## TiS (titanium sulfide) (R-3m, no. 166)
GGA-PBE results
enthalpy of formation: -1.34 eV/atom
expt.: TiS (P63/mmc): formation enthalpy = -65 kcal/mol, or -1.41 eV/atom (298 K)

## hexagonal CsTaTe3 (P6_3/mmc)
r2SCAN+rVV10 results
remark: doubtful: it includes the strain energy of another functional's geometry
enthalpy of formation: -0.74 eV/atom

## Sn$_3$SiO$_8$ (R-3, no. 148)
r²SCAN results
remark: doubtful: it includes the strain energy of another functional's geometry
enthalpy of formation: -1.96 eV/atom

## TiB$_{12}$C$_2$ (R-3m, no. 166)
PET-OMAD-S (machine-learned potential) results
enthalpy of formation: -0.07 eV/atom

## AlB$_3$P$_4$ (C2/m, no. 12)
PET-OMAD-S (machine-learned potential) results
remark: doubtful: it includes the strain energy of another functional's geometry
enthalpy of formation: 0.05 eV/atom

## TiSiO$_4$ (Pmn2$_1$, no. 31)
GGA-PBE results
enthalpy of formation: -2.78 eV/atom

## ScInO$_3$ (scandium indium oxide) (R32, no. 155)
GGA-PBEsol results
enthalpy of formation: -2.60 eV/atom

## RuMoP (ruthenium molybdenum phosphide) (P-62m, no. 189)
GGA-PBE results
remark: doubtful: it includes the strain energy of another functional's geometry
enthalpy of formation: -0.22 eV/atom

## Pt-Al compound PtAl$_2$ (P-3m1, no. 164)
PET-OMat-S (machine-learned potential) results
enthalpy of formation: -0.56 eV/atom
expt.: PtAl2 (Fm-3m): formation enthalpy = -252 kJ/mol (quoted from the de Boer and Pretorius compilations)

## MnZn4Se5 (R3m)
PET-OMat-S (machine-learned potential) results
enthalpy of formation: -0.65 eV/atom

## Ba$_3$MnNbO$_7$ (barium manganese niobium oxide) (Aea2, no. 41)
PBE+U results
enthalpy of formation: -2.98 eV/atom

## Mn2STe (Cm)
GGA-PBEsol results
enthalpy of formation: -0.26 eV/atom

## rock-salt GeC (Fm-3m, no. 225)
LDA results
enthalpy of formation: 1.19 eV/atom

## HfTi3VN5 (R3m)
SevenNet-l3i5 (machine-learned potential) results
enthalpy of formation: -1.60 eV/atom

## Cd-Pt compound CdPt$_7$ (Fm-3m, no. 225)
GGA-PBE results
remark: doubtful: it includes the strain energy of another functional's geometry
enthalpy of formation: -0.10 eV/atom

## Ta-Zr-Cu compound TaZrCu (I4mm, no. 107)
WC results
remark: doubtful: it includes the strain energy of another functional's geometry
enthalpy of formation: 0.03 eV/atom